Computed values

Calculations on intermetallic HfTi5Rh8In2 (P2/m) with DFT (PBEsol) yield a volume of 15 Å³/atom. With HISS, we obtain for ZrGe3O8 (P2) a volume of 10 Å³/atom. With hybrid DFT (HSE06), we obtain for indium gallium aluminum arsenide (In2Ga2AlAs5) (I-4m2) a volume of 25 Å³/atom. With DFT (PBEsol), we obtain for calcium palladium germanide (Ca6Pd2Ge) (P-62m) a volume of 27 Å³/atom. With PET-OMAD-S (machine-learned potential), we obtain for Zr2HfNbSi4Bi4 (I4mm) a volume of 20 Å³/atom. Calculations on manganese chromium aluminum boride (Mn3CrAl4B4) (Cm) with PET-OMat-S (machine-learned potential) yield a volume of 11 Å³/atom. Calculations on Y3CoAl3Sn2 (P-62m) with MACE-MPA-0 (machine-learned potential) yield a volume of 22 Å³/atom. Calculations on La2Ni3PtSi3Ge (P-4m2) with SevenNet-0 (machine-learned potential) yield a volume of 17 Å³/atom. Calculations on Na3Sr3As2Sb (P-62m) with MACE-MPA-0+D3(BJ) (machine-learned potential) yield a volume of 27 Å³/atom. With EAM (force field), we obtain for L12 Fe3Ni (Pm-3m) a volume of 11 Å³/atom. With EAM (force field), we obtain for intermetallic TaAg6Pt2 (Immm) a volume of 16 Å³/atom. With DFT (r2SCAN), we obtain for Ga3P2As (Cc) a volume of 21 Å³/atom. Calculations on Mg2Hg4S2TeSe3 (Cm) with DFT (PBEsol) yield a volume of 28 Å³/atom. Calculations on LaScO2 (C2/m) with DFT (r2SCAN) yield a volume of 20 Å³/atom. With r2SCAN+rVV10, we obtain for tantalum niobium tungsten telluride (TaNb2WTe8) (Imm2) a volume of 27 Å³/atom. With DFT (r2SCAN), we obtain for CaCu3SiGe3O12 (R-3) a volume of 9 Å³/atom. With vdW-DF2, we obtain for Cu2HgSiS4 (I-42m) a volume of 22 Å³/atom. Calculations on intermetallic CaGa2Al2 (P4/nmm) with DFT (r2SCAN) yield a volume of 20 Å³/atom. When CaGa2Al2 (I4/mmm) is measured, the volume is 20.16 Å³/atom (diffraction). Calculations on intermetallic Pd7Au2 (C2/m) with EAM (force field) yield a volume of 15 Å³/atom. Calculations on lithium barium silver phosphide (LiBa2AgP2) (P-6m2) with hybrid DFT (HSE06) yield a volume of 26 Å³/atom. With DFT (PBEsol), we obtain for AgBC4N4 (P-43m) a volume of 18 Å³/atom. Calculations on intermetallic Yb2Pd5Pt (I4/mmm) with DFT (PBEsol) yield a volume of 16 Å³/atom. With PET-MAD-S 1.6 (machine-learned potential), we obtain for barium iridium tin germanide (BaIrSnGe) (P4/nmm) a volume of 27 Å³/atom. Calculations on PtSbTe (P213) with PET-OMAD-S (machine-learned potential) yield a volume of 23 Å³/atom. With GFN1-xTB (tight binding), we obtain for ordered Ge0.375Sn0.125Si0.5 (Cm) a volume of 24 Å³/atom. With DFT (PBEsol), we obtain for ZrNbCAs (P-3m1) a volume of 15 Å³/atom. Calculations on intermetallic IrNi5PtAg (I2_12_12_1) with PET-OMat-S (machine-learned potential) yield a volume of 13 Å³/atom. With DFT (r2SCAN), we obtain for Mg6In8Ga (R-3) a volume of 24 Å³/atom. With DFT (r2SCAN), we obtain for lanthanum copper phosphide (LaCuP) (Cmcm) a volume of 20 Å³/atom. With DFT (PBEsol), we obtain for GaAlSbAs (P1) a volume of 26 Å³/atom. With DFT (r2SCAN), we obtain for sodium lithium ruthenium oxide (Na4LiRuO4) (C2) a volume of 13 Å³/atom. Calculations on Lu4Te3S4 (C2/m) with DFT (PBEsol) yield a volume of 25 Å³/atom.